First-principles data

monoclinic ZrO2 in P21/c by GLLB-SC (remark: doubtful) -> hole mass (harmonic mean over directions) 3.968 m_e
TaMoGe2Si2 in Amm2, orthorhombic by MACE-MPA-0 (machine-learned potential) -> bulk modulus 182 GPa
Ba2TiSnO6 in P4/mmm, -1% biaxial strain in the (100) plane by GGA-PBEsol -> lattice constant c 4.027 Å, density 6.797 g/cm³, mean distance to the nearest neighbour 2.151 Å, shortest distance from O to its first shell of neighbours 1.960 Å, longest distance from O to its first shell of neighbours 2.077 Å, strain normal to the (100) plane 0.618 %
ordered Sn0.4Ge0.6S in C2/m, monoclinic by GGA-PBE -> volume 22.1 Å³/atom
Pb2CdWO6 in Imm2, orthorhombic by SevenNet-0 (machine-learned potential) -> lowest optical phonon at the zone centre (negative if imaginary) -84.50 cm⁻¹
ordered W0.5Mo0.5S2 in P-3m1, trigonal by HSEsol -> theoretical band gap 1.31 eV; vs lab value: W0.5Mo0.5S2 (alloy, P63/mmc): band gap = 1.4 eV (photoluminescence at ambient conditions)
PbSn4SeTe4 in I4/mmm, tetragonal, (001) biaxial strain, ε = +1% by GGA-PBEsol -> energy relative to the unstrained cell 2.457 meV/atom, mean in-plane stress, positive in tension 1.272 GPa
SrAg4AsBi in R3m, on the lattice of SrAg4SbBi by WC -> density of states within about 0.2 eV of the Fermi level 0.174 states/eV per atom